Simulation summary

1. cobalt boride Co<sub>2</sub>B (I4/mcm): r2SCAN+rVV10 density of states N(E) averaged over approximately E<sub>F</sub> ± 0.4 eV 0.649 states/eV per atom, spin polarization around the Fermi energy -59.93 %, largest atomic spin magnetic moment 1.431 μB [expt.: ordered moment 0.81 μB (single crystal, for Co, magnetometry)]
2. TaIrPtAl (R3m): HSE06 (remark: doubtful: it relaxed to a cell whose proportions differ from the given one's by over 8%) density of states N(E) averaged over approximately E<sub>F</sub> ± 0.4 eV 0.399 states/eV per atom
3. intermetallic ErPdBi (F-43m): HSE06 (remark: doubtful) density of states N(E) averaged over approximately E<sub>F</sub> ± 0.4 eV 0.046 states/eV per atom, spin polarization around the Fermi energy 15.72 %
4. VZr2Se3S3 (P1): r2SCAN+D3(BJ) density of states N(E) averaged over approximately E<sub>F</sub> ± 0.4 eV 0.308 states/eV per atom, spin polarization around the Fermi energy 77.90 %, ω<sub>max</sub>(Γ) of the simulation cell 334.6 cm-1, largest atomic spin magnetic moment 1.174 μB, enthalpy of mixing ΔH<sub>mix</sub> from the P-31m end members VZr<sub>2</sub>S<sub>6</sub> and VZr<sub>2</sub>Se<sub>6</sub> -1.689 meV per atom